sperrylite (platinum diarsenide) by BLYP → cell volume per atom 19.8 Å³ per atom [expt.: volume 17.70 Å³/atom (diffraction)]
rhombohedral antimony(III) telluride [R-3m] by DFT (r2SCAN) → C33 18.7 GPa, C44 10.3 GPa, C66 25.7 GPa